- ordered AlAs0.25P0.75 [P-43m, No. 215]: DFT (PBE) volume 21.5 Å3/atom
- TiSiO4 [F-43m, No. 216]: DFT (PBEsol) volume 20.6 Å3/atom
- lonsdaleite Ge, biaxially strained by +0.75% in the (0001) plane: DFT (PBE) volume 24.4 Å3/atom [measured: unstrained Ge (Fd-3m): volume 22.64 Å³/atom (298 K, diffraction)]
- YLuO3 (yttrium lutetium oxide) [P3m1, No. 156]: DFT (r2SCAN) volume 13.2 Å3/atom
- ZrPCl [P3m1], -2.4% biaxial strain in the (0001) plane: PBE+D3(BJ) volume 21.9 Å3/atom
- LiSbS2 [C2/c]: MACE-MPA-0 (machine-learned potential) volume 21.5 Å3/atom
- ordered Ge1.5Si1.5N4 [R3, No. 146]: DFT (LDA) volume 10.3 Å3/atom
- Ba2TiSnO6 [P4/mmm], -3% biaxial strain in the (110) plane: rigid-ion Morse (force field) volume 12.9 Å3/atom